Computed values

Within HSEsol, the (11-20) facet of NiAs-type barium monoxide (P6_3/mmc) (3.7 Å thick film) is found to have a VBM depth below vacuum of 2.73 eV. In the lab, BaO (Fm-3m) shows an ionisation energy of 5 eV (photoemission threshold).
The (311) facet of Cu3Au-type Pt3V (3.5 Å thick film) was studied in DFT-HSE06, where its calculated bandgap energy equals 0.00 eV.
Within DFT-HSE06, the point defect V_In^0 (site 5 of 5) in monoclinic Al3In5PSb7 (Pm) (relative to the pure elements, supercell of 32 atoms) (remark: doubtful: it includes the strain energy of another functional's geometry) is found to have a formation energy E_f of 3.01 eV.
The point defect Cu_Pt in cubic Hf6PtSn (Pm-3) (1/4 substitution) was studied in GAM, where its DOS near E_F (about ±0.4 eV) equals 1.048 states/eV per atom.
The point defect I_S in cubic cadmium(II) sulfide (F-43m) (1/16 substitution) was studied in optB86b-vdW, where its calculated widest gap in the density of states around E_F equals 0.943 eV and its calculated energy of the lowest unoccupied state relative to the highest occupied state equals 0.000 eV. Experimentally, undoped CdS (zincblende, F-43m) has a band gap of 2.4 eV (300 K, direct).
Within r²SCAN+D3(BJ), monoclinic HfSe3TeV (Pm) is found to have a DOS near E_F (about ±0.4 eV) of 0.401 states/eV per atom, a spin polarization ratio near the Fermi energy of 62.97 % and a maximum site-projected spin moment of 1.585 μB.
Within r²SCAN+D3(BJ)-ATM, the (010) facet of monoclinic CdLiRbS2 (C2/m) (8.4 Å thick film) (remark: doubtful: it includes the strain energy of another functional's geometry) is found to have a γ_surf of 0.53 J/m^2.
MnCo2Ge (Fm-3m) was studied in r²SCAN+rVV10, where its DOS near E_F (about ±0.4 eV) equals 0.372 states/eV per atom, its spin polarization ratio near the Fermi energy equals 60.87 % and its maximum site-projected spin moment equals 3.222 μB. Experiment gives it an ordered moment of 3.25 μB (for Mn, XMCD).
cubic molybdenum(IV) selenide (Pa-3) was studied in DFT-PBEsol, where its DOS near E_F (about ±0.4 eV) equals 0.622 states/eV per atom, its spin polarization ratio near the Fermi energy equals -12.17 % and its maximum site-projected spin moment equals 1.530 μB.
Within rMS-RPBEl, the (10-10) facet of trigonal Al3Zn2 (P-3m1) (9.7 Å thick film) (remark: doubtful) is found to have a DOS near E_F (about ±0.2 eV) of 0.356 states/eV per atom.
Within DFT-PBEsol, RbLiMoO4 (P63) (remark: doubtful) is found to have a hole eff. mass (directional harmonic avg.) of 5.230 m_0.
An ultrathin sheet of trigonal Cl7Nb3Te (P-3m1) (2 ML) was studied in DFT (LDA), where its VBM depth below vacuum equals 5.48 eV.